compound; space group; case; observed; functional; remark; calculated lowest direct bandgap [eV]
CuAu-ordered In0.5Ga0.5P; -; (001) biaxial strain, ε = -2%; unstrained In0.5Ga0.5P (alloy, F-43m): band gap = 1.9 eV (298 K, direct, random alloy (disordered Ga/In)); revPBE; -; 0.923
LaSi2NbO8; I-4m2; -; -; DFT-r2SCAN; -; 2.821
Ga1 In3 S1 Se3; P3m1, No. 156; [1-100]–[0001] shear strain: +6.75%; -; DFT (LDA); -; 0.275
O7 Pb3 Zr2; I4/mmm, No. 139; -; -; revPBE; -; 2.171
Ba2 O6 Ti1 Zr1; Fm-3m, No. 225; -; -; PBEsol+U; -; 2.608
vacancy-ordered double perovskite Rb2TeCl6; Fm-3m; -2.4% biaxial strain in the (001) plane; -; DFT (LDA); -; 2.502
Ba2 La1 Nb1 O6; C2/m, No. 12; -; -; DFT (LDA); -; 3.213
clinopyroxene MgGeO3; C2/c; -; MgGeO3 (Pbca): optical gap = 5.68 eV (polycrystal, 295 K, diffuse reflectance); DFT-PBE; -; 2.870
Al1 O4 Ta1; Cmc21, No. 36; -; -; PBE+U; -; 3.283
ordered MoS1.5Te0.5; Imm2, No. 44; pressure: 2 GPa; -; PBE+D3(BJ); -; 0.750
BN; Fmm2; +2.4% uniaxial strain along [100]; BN (hexagonal layered, P63/mmc): smallest direct gap = 6.36 eV (film, 300 K, photocurrent excitation spectroscopy); GW (G₀W₀@PBE); -; 6.136
Nb1 O5 V1; Cm, No. 8; -; -; HSEsol; -; 3.384
ordered In1.5Al0.5O3; R3, No. 146; -; -; revTPSS; -; 1.906
B2 N4 Sc1 Y1; Cm, No. 8; -; -; DFT (LDA); -; 0.537
pyrochlore La2Zr2O7; -; -; -; mBJ; -; 4.751
Ge5SnN8; F-43m; -; -; rev-vdW-DF2; -; 1.444
ordered AlP0.75As0.25; Pm, No. 6; -; -; GLLB-SC; -; 2.543
I1 Na1 Si1 Sr2; P4mm, No. 99; -2% uniaxial strain parallel to [001]; -; DFT-HSE06; -; 0.327
Hf1 S2 Se2 Sn1; -; sheet, +3% in-plane uniaxial strain perpendicular to the shortest lattice vector; -; DFT-HSE06; -; 1.069
Li2NbSbO6; R3; -; -; DFT (LDA); -; 3.248
high-temperature clinoenstatite (MgSiO3); C2/c; -0.5% uniaxial strain along [100]; unstrained MgSiO3 (enstatite, Pbca): band gap = 8.8 eV (300 K, normal-incidence specular reflectance); HSE06@PBE; -; 6.517
ordered ZnS0.8Se0.2; R3m, No. 160; -; -; DFT-PBEsol; -; 1.345
Ge1 O8 Si2 Sn1; Imm2, No. 44; -; -; HSE06@PBE; -; 4.641
WMoSe2Te2; P3m1; at 4.5 GPa; -; GW (G₀W₀@PBE); doubtful; 1.644